Fe3Hf2Ru3Sn3Ti (Imm2) was studied in PBEsol, where its incompressibility equals 209 GPa.

NaCl-type InP ((110) biaxial strain, ε = +0.5%) was studied in GFN1-xTB (tight binding) (remark: without LO-TO splitting), where its highest phonon wavenumber at q = 0 (without LO–TO splitting) equals 238 cm^-1. In the lab, unstrained InP (zinc blende, F-43m) shows a highest zone-centre phonon of 305 cm⁻¹ (single crystal, 300 K, Raman scattering).

Within r2SCAN, Ag4Al3 (Immm) is found to have a mean atomic volume of 16.3 Å³/atom.

Within PBEsol, FeH6Mg2 (Fm-3m) is found to have a Poisson's ratio (Hill) of 0.194, an isotropic aggregate VP of 7.710 km s⁻¹, a transverse sound velocity vt of the polycrystalline aggregate of 4.753 km s⁻¹ and a Debye temperature (elastic) of 813.5 K.

CaRu2S6 (P-31m) was studied in r2SCAN, where its elastic tensor component C44 equals 80.60 GPa, its highest Γ-point phonon frequency of the simulation cell equals 401.8 cm^-1, its Poisson's ratio (Hill) equals 0.246, its isotropic aggregate VP equals 6.500 km s⁻¹, its transverse sound velocity vt of the polycrystalline aggregate equals 3.772 km s⁻¹ and its Debye temperature (elastic) equals 473.1 K.

TiCuZnGa (Pmmm) was studied in LDA, where its DOS near EF (about ±0.2 eV) equals 0.698 states/eV per atom and its Fermi velocity averaged over the Fermi surface equals 3.676 10⁵ m/s.

Within MN12-SX, AgBiOSe (P4/nmm) ((110) biaxial strain, ε = -1.5%) is found to have a calculated band gap of 1.16 eV. In the lab, unstrained AgBiOSe (P4/nmm) shows a band gap of 0.95 eV (powder, diffuse reflectance).

Within r2SCAN, In3Ru (P42/mnm) ((110) biaxial strain, ε = +2.4%) is found to have a lowest zone-center optical phonon frequency (negative if imaginary) of 45.39 cm^-1, a Tr(κL)/3 at 300 K of 3.183 W m-1 K-1, a κ_lat ⊥ c at 300 K of 3.337 W m-1 K-1, a lattice thermal conductivity κL along c at 300 K of 2.875 W m-1 K-1 and a lattice thermal conductivity (κxx + κyy + κzz)/3 at 300 K with one isotope per element of 3.193 W m-1 K-1. As measured, unstrained In3Ru (P42/mnm) has a thermal conductivity of 2 W/(m K) (polycrystal, 290 K, steady state).

CdGeS4Zn (I-4) was studied in vdW-DF-cx, where its calculated lowest direct band-gap energy E_dir equals 1.783 eV.

Within r2SCAN, MoIr (P4/mmm) is found to have a formation energy per atom of -0.31 eV atom⁻¹.

CoF6Rb (R-3m) was studied in SCAN+rVV10, where its mean atomic volume equals 14.0 Å³/atom.

BrCl3GeNa2 (Amm2) was studied in PET-OMat-S (machine-learned potential), where its formation energy per atom equals -1.48 eV atom⁻¹.